* Fe6Ga2Al (C2/m): r2SCAN atomic volume 12.5 Å^3/atom
* CsCl-type IrGa: r2SCAN atomic volume 13.9 Å^3/atom; vs measured: volume = 13.55 Å³/atom (diffraction)